Calculated properties

[MACE-MPA-0+D3(BJ) (machine-learned potential)] Sb2SeTe2 [R3m, #160]: volume = 29.5 Å³ per atom [lab value: Sb2SeTe2 (R-3m): volume = 30.32 Å³/atom (302 K, diffraction)]